First-principles data

At the PET-OMAD-S (machine-learned potential) level, the Zr-Ta-Ru-Zn compound Zr₂TaRu₆Zn₃ (Cmmm, no. 65) shows a volume of 14.7 Å³ per atom.
According to vdW-DF-C09, tungsten molybdenum sulfide (WMoS₄) (R3m, no. 160) has a volume of 17.4 Å³ per atom.
At the HSE06+D3(BJ) level, Hg₄TeSe₃ (Pm, no. 6) shows a volume of 27.6 Å³ per atom.
According to LDA, the Ir-Cu-Al compound Ir₂CuAl (Fm3̄m, no. 225) has a volume of 12.8 Å³ per atom.
According to GGA-PBEsol, sodium mercury fluoride (Na₃HgF₆) (R3, no. 146) (under an applied pressure of 16 GPa) has a volume of 11.2 Å³ per atom.
According to r2SCAN+SOC, tungsten silicide (WSi) (P4/nmm, no. 129) (uniaxially strained by +1% along [100]) has a volume of 14.0 Å³ per atom.
At the GGA-PBEsol level, calcium yttrium oxide (CaY₂O₄) (Fd3̄m, no. 227) shows a volume of 15.5 Å³ per atom.
At the r²SCAN level, the Hf-Cu-Ga compound HfCuGa₅ (P4/mmm, no. 123) shows a volume of 16.6 Å³ per atom.
According to GGA-PBEsol, tantalum hemicarbide (Ta₂C) (P3̄1m, no. 162) has a volume of 13.6 Å³ per atom. In the lab, Ta2C (P-3m1) shows a volume of 13.77 Å³/atom (293 K, diffraction).
According to LDA, cadmium tin zinc oxide (CdSn₂ZnO₄) (Pm, no. 6) has a volume of 14.8 Å³ per atom.
At the HSE level, cobalt zinc germanide (Co₂ZnGe₂) (P3̄m1, no. 164) shows a volume of 13.1 Å³ per atom.
According to r²SCAN, InAlPBi (Pmc2₁, no. 26) has a volume of 28.3 Å³ per atom.
At the GGA-PBEsol level, cubic strontium chloride shows a volume of 27.4 Å³ per atom. As measured, it has a volume of 28.30 Å³/atom (diffraction).
At the HSE level, Al₅N₄P (I4̄m2, no. 119) shows a volume of 12.0 Å³ per atom.
According to r²SCAN, the Sc-Ni-Zn compound Sc₂NiZn (Fm3̄m, no. 225) has a volume of 17.0 Å³ per atom.
According to SevenNet-l3i5 (machine-learned potential), the Hf-Zr-Ni compound HfZr₂Ni₃ (P4/mmm, no. 123) has a volume of 16.4 Å³ per atom.
At the r²SCAN level, the Ti-Mo-Cu compound Ti₃Mo₂Cu (P4/mmm, no. 123) shows a volume of 15.3 Å³ per atom.
At the r2SCAN+rVV10 level, Ta5Ni2 (I4/mmm) shows a volume of 15.7 Å³ per atom.
At the r²SCAN level, lead titanium hafnium oxide (Pb₂TiHfO₆) (P4mm, no. 99) shows a volume of 13.5 Å³ per atom.
According to PET-OMat-S (machine-learned potential), HfMo2NbN4 (Pmm2) has a volume of 10.6 Å³ per atom.
According to HSE, In3AlAs2P2 (Cmm2) has a volume of 25.6 Å³ per atom.
According to SOGGA, the La-Ni-Ga compound LaNiGa₃ (I4mm, no. 107) has a volume of 18.1 Å³ per atom.
At the r²SCAN level, In₆P₄SbAs (Cm, no. 8) ((010) biaxial strain, ε = -1.5%) shows a volume of 27.1 Å³ per atom.
At the EAM (force field) level, the Ta-Au compound Ta₄Au (I4/m, no. 87) ((110) biaxial strain, ε = +1%) shows a volume of 18.5 Å³ per atom.